orthorhombic Sr$_{2}$CaF$_{6}$ [#71], at 10 gigapascals; PBE+D4; effective mass of electrons: 0.53 m₀
LiSbO2 [R-3m]; PBE; cell parameter a: 3.371 angstrom; lattice parameter c: 15.73 angstrom; crystallographic density D$_{x}$: 5.173 g/cm^3; mean NN distance: 2.339 angstrom
AsSbSeTe$_{2}$, 2D form; HSE06 (remark: doubtful); ionization energy: 5.0 eV
trigonal ordered Si$_{0.5}$Sn$_{0.5}$ [#164]; PBE; N(E) within ~0.2 eV of E$_{F}$: 0.288 states/eV per atom
CdMg2O3 [P3m1]; PBEsol; crystallographic density D$_{x}$: 4.350 g/cm^3; mean NN distance: 2.017 angstrom; cell parameter a: 3.319 angstrom; lattice parameter c: 16.73 angstrom; mean Mg-site bond distance (CN = 4): 2.004 angstrom
Bi2WO6 [Aea2], -0.8% uniaxial strain along [001]; PBEsol (remark: doubtful); effective mass of electrons: 1.44 m₀
trigonal ordered AlP$_{0.5}$Sb$_{0.5}$ [#156]; r2SCAN; atomic volume: 25 Å^3/atom
NiAs-type MoN [P63/mmc]; PW91; atomic volume: 10 Å^3/atom [measured: MoN (P63mc): volume 10.01 Å³/atom (diffraction)]